[r2SCAN+D3(BJ)] Zr2SnS6 (space group P-3m1), -3.6% isotropic strain within the (0001) plane: theoretical energy gap = 0.88 eV
[PET-MAD-S 1.6 (machine-learned potential)] Ga3B5N6Sb2 (space group Pm), at 5 GPa (remark: doubtful: it relaxed to a cell whose proportions differ from the given one's by over 8%): volume per atom = 12.3 A^3/atom
[r²SCAN] Mo4GeC2P (space group P-6m2): electronic DOS in a window of about ±0.2 eV centered on the Fermi energy = 0.615 states/eV per atom
[HSE06] Al2SnO5 (space group Pnnm): calculated density = 4.198 g/cm3, avg. NN distance r_NN = 1.850 Å, lattice parameter a = 8.054 Å, b-axis lattice constant = 8.449 Å, lattice constant c = 5.876 Å, mean Sn-site bond distance (CN = 4) = 1.922 Å
[rev-vdW-DF2] WCo4 (space group I4/m): theoretical energy gap = 0.00 eV
[PBEsol] CoCd (space group P6/mmm), parallel magnetic moments: electronic DOS in a window of about ±0.2 eV centered on the Fermi energy = 0.792 states/eV per atom, electron spin polarization in an energy window around E_F = -54.53 %, largest local magnetic moment (spin contribution) = 1.385 μB
[GAM] PtRu8 (space group I4/mmm) (remark: doubtful: it includes the strain energy of another functional's geometry): formation energy per atom = 0.08 eV per atom
[vdW-DF-cx] Ta2Ag (space group Fmmm): electronic DOS in a window of about ±0.2 eV centered on the Fermi energy = 0.668 states/eV per atom, average band velocity magnitude at E_F = 4.578 10⁵ m/s
[r²SCAN] Zr2Al3 (space group Fdd2): lattice parameter a = 9.586 Å, b-axis lattice constant = 13.94 Å, lattice constant c = 5.565 Å, calculated density = 4.706 g/cm3, avg. NN distance r_NN = 2.732 Å, shortest Al–neighbor distance in the first coordination shell = 2.634 Å; vs experiment: a = 9.601, b = 13.906, c = 5.574 Å (on the paper's own axes), density 4.7 g/cm³ (X-ray density)
[MACE-MPA-0 (machine-learned potential)] Pt2SnSi2 (space group P63/mmc): elastic stiffness constant C44 = 50.95 GPa, VRH Poisson's ratio = 0.377, aggregate compressional wave velocity V_P = 4.342 km/s, transverse sound velocity v_t of the polycrystalline aggregate = 1.929 km/s, Θ_D (elastic) = 248.0 K
[PET-OMat-S+D3(BJ) (machine-learned potential)] C3S8 (space group P-1), under 4.5 GPa pressure (remark: without LO-TO splitting): highest Γ-point phonon frequency = 1391 cm⁻¹
[PBEsol] alpha-Ga2O3 (space group R-3c), [0001], [11-20] shear strain component = +1.5%: E_strain = 0.556 meV/atom, shear component of the stress tensor = 1.205 GPa